Calculated properties

C₁₈H₁₀Cl₂O₂S₂ (#2) | HSE06+D3(BJ) | theoretical smallest valence-to-conduction band gap at the same k-point 2.049 eV [experiment: optical gap 2.08 eV (295 K, optical spectroscopy)]
Y₃InAlN₅ (#160) | PET-OMat-S (machine-learned potential) | GH 72.21 GPa | VRH-averaged elastic modulus E 188.6 GPa | single-crystal elastic constant C11 281.6 GPa | single-crystal elastic constant C12 126.7 GPa | single-crystal elastic constant C13 83.86 GPa | single-crystal elastic constant C33 308.2 GPa
Mn3N2 (I4/mmm), -1% biaxial strain in the (001) plane | OFR2 (remark: not the ground state) | density of electronic states g(E) within roughly 0.2 eV on either side of the Fermi level 0.618 states/eV per atom | spin polarization around the Fermi energy -48.30 % | largest local magnetic moment (spin contribution) 2.857 Bohr magnetons [experiment: unstrained Mn3N2 (I4/mmm): ordered moment 3.4 μB (for Mn, 11 K, neutron powder diffraction)]
ordered NbCoSi₀.₅Ge₀.₅ (#115), -2.4% uniaxial strain along [001] | hybrid DFT (HSE06) (remark: doubtful) | average electron effective mass 0.23 m_e
CoPt₅Zn₄ (#123) | DFT (PBEsol) | cell volume per atom 13.8 Å³ per atom
ordered AlAs₀.₂Sb₀.₈ (#82) | evGW0@r2SCAN | theoretical E_gap 1.85 eV
Cs₂MgGeS₄ (#121) | hybrid DFT (HSE06) | average electron effective mass 0.37 m_e
PbSiCSn (Pmm2) | DFT (PBEsol) | ΔEf 0.63 eV per atom
Pb3Se4 (C2/m) | DFT (PBEsol) | theoretical E_gap 0.00 eV
Gd2B3C2 (Cmmm) | DFT (r2SCAN) | density of electronic states g(E) within roughly 0.2 eV on either side of the Fermi level 0.260 states/eV per atom | spin polarization around the Fermi energy 5.55 % | largest local magnetic moment (spin contribution) 6.836 Bohr magnetons
cubic inverse perovskite Ca₃GeO | HSE12s | theoretical E_gap 0.51 eV [experiment: Ca3GeO (Imma): optical gap 0.8 eV (from a Tauc plot for a direct gap, at room temperature, by diffuse reflectance, on a pressed powder)]
Ti₆Nb₃FeIr₂ (#65) | DFT (PBEsol) | ΔEf -0.39 eV per atom
Cu₉Zn₂Ge (#123) | DFT (r2SCAN) | length of lattice vector a 3.703 Å | lattice constant c 10.55 Å | mass density 8.901 g/cc | ⟨dNN⟩ 2.551 Å
Mg₃Al₂P₄ (#15) | hybrid DFT (HSE06) | theoretical E_gap 1.93 eV
Tl2SnCl6 (Fm-3m) | DFT (PBEsol) | theoretical smallest valence-to-conduction band gap at the same k-point 2.298 eV
Bi₂SbGaS₆ (#160), at 3 GPa | BEEF-vdW | average electron effective mass 0.26 m_e